Calculated properties

rocksalt cobalt(II) oxide (#225) by r²SCAN+U, with HSE06's ε∞ (remark: with the DFT code's ε∞) => static dielectric constant 13.1 [experiment: static permittivity = 14.8 (295 K, infrared reflectivity)]
spinel MnV2O4 by rVV10 => isotropic shear modulus 31.0 GPa, isotropic Young's modulus 87.8 GPa, isotropic Poisson's ratio 0.415, elastic constant C11 198 GPa, elastic constant C12 158 GPa, elastic constant C13 158 GPa
wurtzite beryllium oxide (#186), on the r2SCAN structure by B3LYP => calculated least direct gap 10.17 eV [experiment: band gap = 10.5 eV (300 K, average over anisotropy)]
Ba3Ho2P4S16 (#60) by DFT-LDA => lattice constant a 18.610 Å, lattice constant b 10.030 Å, lattice constant c 12.320 Å [experiment: a = 19.088, b = 10.248, c = 12.565 Å (293 K, diffraction, on the paper's own axes)]
fcc gold by MS2 => isotropic shear modulus 25.4 GPa, isotropic Young's modulus 72.6 GPa, isotropic Poisson's ratio 0.432, elastic constant C11 196 GPa, elastic constant C12 168 GPa, elastic constant C13 168 GPa [experiment: shear modulus = 27 GPa, Young's modulus = 80 GPa, Poisson's ratio = 0.42, C11 = 186 GPa (single crystal, 298 K, adiabatic), C12 = 163 GPa (single crystal, 300 K)]
rocksalt hafnium carbide by revPBE => elastic constant C33 481 GPa, elastic constant C44 170 GPa, elastic constant C66 170 GPa [experiment: C44 = 180 GPa]
BaHgSe2 (#26) by r2SCAN meta-GGA => calculated least direct gap 1.24 eV [experiment: band gap = 1.56 eV (optical diffuse reflectance spectroscopy)]
rhombohedral nickel subsulfide by OFR2 => lattice constant a 5.668 Å, lattice constant c 7.010 Å [experiment: a = 5.731, c = 7.119 Å (diffraction)]